{"formula": "tetragonal Pd2ZrSr", "sg": "P4/mmm, No. 123", "case": "ε_biax = -1.5% in the (001) plane, all other strains zero", "xc": "HSE06", "remark": "without LO-TO splitting", "highest phonon wavenumber at q = 0 (without LO–TO splitting) [1/cm]": 180}
{"formula": "TiRhNi2", "sg": "I4/mmm", "case": "at 4.5 GPa", "xc": "r²SCAN", "remark": "without LO-TO splitting", "highest phonon wavenumber at q = 0 (without LO–TO splitting) [1/cm]": 273}
{"formula": "orthorhombic Pt2Nb", "sg": "Immm, No. 71", "case": "shear strain of +3% between the [100] and [001] directions", "xc": "HSE06", "remark": "without LO-TO splitting", "highest phonon wavenumber at q = 0 (without LO–TO splitting) [1/cm]": 200}
{"formula": "cubic MgBa3O", "sg": "Pm-3m, No. 221", "case": "(001) plane strained biaxially by -1%", "xc": "SevenNet-0 (machine-learned potential)", "remark": "without LO-TO splitting", "highest phonon wavenumber at q = 0 (without LO–TO splitting) [1/cm]": 159}
{"formula": "Ca2HfNbSb4", "sg": "P2/m", "xc": "HSE06", "remark": "without LO-TO splitting", "highest phonon wavenumber at q = 0 (without LO–TO splitting) [1/cm]": 210}
{"formula": "tetragonal SnIn2S", "sg": "I-42d, No. 122", "xc": "PET-OMat-S (machine-learned potential)", "remark": "without LO-TO splitting", "highest phonon wavenumber at q = 0 (without LO–TO splitting) [1/cm]": 207}
{"formula": "tetragonal VLiNaKTe4", "sg": "I-4, No. 82", "xc": "PBEsol", "remark": "without LO-TO splitting", "highest phonon wavenumber at q = 0 (without LO–TO splitting) [1/cm]": 310}
{"formula": "tetragonal AgAcOSe", "sg": "P4/nmm, No. 129", "xc": "MACE-MPA-0+D3(BJ) (machine-learned potential)", "remark": "without LO-TO splitting", "highest phonon wavenumber at q = 0 (without LO–TO splitting) [1/cm]": 450}
{"formula": "tetragonal Mo2TaHf", "sg": "P4/mmm, No. 123", "xc": "HSE06", "remark": "without LO-TO splitting", "highest phonon wavenumber at q = 0 (without LO–TO splitting) [1/cm]": 210}
{"formula": "Rb2HgSiSe4", "sg": "I-42m", "xc": "r²SCAN", "remark": "without LO-TO splitting", "highest phonon wavenumber at q = 0 (without LO–TO splitting) [1/cm]": 398}
{"formula": "Zr2Ti2GeSi", "sg": "P4mm", "case": "+2% biaxial strain in the (001) plane", "xc": "PBEsol", "remark": "without LO-TO splitting", "highest phonon wavenumber at q = 0 (without LO–TO splitting) [1/cm]": 342}
{"formula": "monoclinic CdPbCaO2Cl2", "sg": "Cm, No. 8", "xc": "PBEsol", "remark": "without LO-TO splitting", "highest phonon wavenumber at q = 0 (without LO–TO splitting) [1/cm]": 513}
{"formula": "cubic CuCo2Nb", "sg": "Fm-3m, No. 225", "xc": "SevenNet-0 (machine-learned potential)", "remark": "without LO-TO splitting", "highest phonon wavenumber at q = 0 (without LO–TO splitting) [1/cm]": 183}
{"formula": "YZrCu", "sg": "P4/nmm", "xc": "PBEsol", "remark": "without LO-TO splitting", "highest phonon wavenumber at q = 0 (without LO–TO splitting) [1/cm]": 215}
{"formula": "orthorhombic Al3CuRu2", "sg": "Cmmm, No. 65", "case": "at a pressure of 5 GPa", "xc": "PET-OMAD-S (machine-learned potential)", "remark": "without LO-TO splitting", "highest phonon wavenumber at q = 0 (without LO–TO splitting) [1/cm]": 408}
{"formula": "CsRbSn2O3", "sg": "R-3m", "case": "-0.8% biaxial strain in the (10-10) plane", "xc": "PET-OMAD-S (machine-learned potential)", "remark": "without LO-TO splitting", "highest phonon wavenumber at q = 0 (without LO–TO splitting) [1/cm]": 666}
{"formula": "trigonal GaYMgGe2", "sg": "P3m1, No. 156", "xc": "HSE06", "remark": "without LO-TO splitting", "highest phonon wavenumber at q = 0 (without LO–TO splitting) [1/cm]": 295}
{"formula": "tetragonal PtWNb6", "sg": "I4/mmm, No. 139", "xc": "MACE-MPA-0 (machine-learned potential)", "remark": "without LO-TO splitting", "highest phonon wavenumber at q = 0 (without LO–TO splitting) [1/cm]": 230}
{"formula": "tetragonal AlHg2CuS4", "sg": "I-4, No. 82", "xc": "PET-MAD-S 1.6 (machine-learned potential)", "remark": "without LO-TO splitting", "highest phonon wavenumber at q = 0 (without LO–TO splitting) [1/cm]": 423}
{"formula": "monoclinic Cr5Ti", "sg": "C2/m, No. 12", "xc": "HSEsol", "remark": "without LO-TO splitting", "highest phonon wavenumber at q = 0 (without LO–TO splitting) [1/cm]": 384}
{"formula": "trigonal zinc monoxide", "sg": "P3m1, No. 156", "case": "ε_biax = +2.4% in the (0001) plane, all other strains zero", "xc": "Tersoff (force field)", "remark": "without LO-TO splitting", "highest phonon wavenumber at q = 0 (without LO–TO splitting) [1/cm]": 624, "observed": "unstrained ZnO (P63mc): highest zone-centre phonon = 551.7 cm⁻¹ (single crystal, 10 K, inelastic neutron scattering)"}
{"formula": "cubic ZnRbCsTe", "sg": "F-43m, No. 216", "xc": "PET-OMat-S (machine-learned potential)", "remark": "without LO-TO splitting", "highest phonon wavenumber at q = 0 (without LO–TO splitting) [1/cm]": 70}
{"formula": "orthorhombic Au2RbPS4", "sg": "I222, No. 23", "case": "at the lattice parameters of RbAu2PSe4", "xc": "PBEsol", "remark": "without LO-TO splitting", "highest phonon wavenumber at q = 0 (without LO–TO splitting) [1/cm]": 485}
{"formula": "Sc2GeSe4", "sg": "R-3m", "xc": "rVV10", "remark": "without LO-TO splitting", "highest phonon wavenumber at q = 0 (without LO–TO splitting) [1/cm]": 264}
{"formula": "thortveitite (Sc2Si2O7)", "sg": "C2/m", "case": "+2.4% biaxial strain in the (001) plane, other dimensions held", "xc": "r²SCAN", "remark": "without LO-TO splitting", "highest phonon wavenumber at q = 0 (without LO–TO splitting) [1/cm]": 1111}
{"formula": "MoAs2", "sg": "P63/mmc", "xc": "PBEsol", "remark": "without LO-TO splitting", "highest phonon wavenumber at q = 0 (without LO–TO splitting) [1/cm]": 366}
{"formula": "NaCl-type indium(II) telluride", "xc": "LDA", "remark": "without LO-TO splitting", "highest phonon wavenumber at q = 0 (without LO–TO splitting) [1/cm]": 93}
{"formula": "La5Ag", "sg": "P4/mmm", "case": "+1% biaxial strain in the (110) plane", "xc": "PBEsol", "remark": "without LO-TO splitting", "highest phonon wavenumber at q = 0 (without LO–TO splitting) [1/cm]": 105}
{"formula": "Sn2Te5", "sg": "C2/m", "xc": "HSE06", "remark": "without LO-TO splitting", "highest phonon wavenumber at q = 0 (without LO–TO splitting) [1/cm]": 177}
{"formula": "AlBNP", "sg": "Pmm2", "case": "-3% biaxial strain in the (010) plane", "xc": "PBEsol", "remark": "without LO-TO splitting", "highest phonon wavenumber at q = 0 (without LO–TO splitting) [1/cm]": 860}
{"formula": "InGaBAlP4", "sg": "Pm", "case": "-3.6% uniaxial strain along [001]", "xc": "HSE06", "remark": "without LO-TO splitting", "highest phonon wavenumber at q = 0 (without LO–TO splitting) [1/cm]": 674}
{"formula": "cubic KCsSe", "sg": "F-43m, No. 216", "xc": "PBEsol", "remark": "without LO-TO splitting", "highest phonon wavenumber at q = 0 (without LO–TO splitting) [1/cm]": 101}